Computed values

[DFT-LDA] antiperovskite Ca3NBi (space group Pm-3m) (remark: without LO-TO splitting): top optical phonon = 320 cm-1
[MACE-MPA-0 (machine-learned potential)] V3Ta2CN4 (space group P3m1, #156) (remark: without LO-TO splitting): top optical phonon = 493 cm-1
[DFT (PBEsol)] Al3P2As (space group P3m1, #156), -0.75% uniaxial strain along [0001] (remark: without LO-TO splitting): top optical phonon = 437 cm-1
[SevenNet-0 (machine-learned potential)] Be2Li2GeS (space group P4mm, #99) (remark: without LO-TO splitting): top optical phonon = 401 cm-1
[DFT (PBEsol)] KRbH2 (space group P4/mmm) (remark: without LO-TO splitting): top optical phonon = 770 cm-1
[MACE-MPA-0 (machine-learned potential)] silver iron nickel oxide (Ag2FeNi3O8) (space group R-3m, #166) (remark: without LO-TO splitting): top optical phonon = 521 cm-1
[PET-MAD-S 1.6+D3(BJ) (machine-learned potential)] 2H-silver gallium oxide, -2.4% biaxial strain in the (0001) plane (remark: without LO-TO splitting): top optical phonon = 701 cm-1; vs measured: unstrained AgGaO2 (3-layer polytype, R-3m): highest zone-centre phonon 674 cm⁻¹ (powder, Raman)
[DFT (PBEsol)] Mo6PtAl intermetallic (space group Pm-3, #200) (remark: without LO-TO splitting): top optical phonon = 337 cm-1
[PET-OMat-S (machine-learned potential)] Hf4W3 intermetallic (space group Imm2, #44) (remark: without LO-TO splitting): top optical phonon = 170 cm-1
[DFT-LDA] MnPtSb (space group F-43m) (remark: without LO-TO splitting): top optical phonon = 182 cm-1
[Tersoff (force field)] Ge3Si (space group P-4m2, #115) (remark: without LO-TO splitting): top optical phonon = 434 cm-1
[MACE-MPA-0 (machine-learned potential)] WAg (space group Pm-3m), at 4 GPa (remark: without LO-TO splitting): top optical phonon = 160 cm-1
[DFT (PBE)] TiCoAl2 (space group Fm-3m) (remark: without LO-TO splitting): top optical phonon = 348 cm-1
[DFT (PBE)] SnSb2Te4, freestanding sheet, +2.4% biaxial strain in its plane (remark: without LO-TO splitting): top optical phonon = 154 cm-1
[PET-OMat-S (machine-learned potential)] barium titanium hafnium oxide (BaTi2HfO6) (space group R3, #146) (remark: without LO-TO splitting): top optical phonon = 563 cm-1
[PET-OMat-S (machine-learned potential)] Ti5C2N3 (space group C2/m, #12) (remark: without LO-TO splitting): top optical phonon = 652 cm-1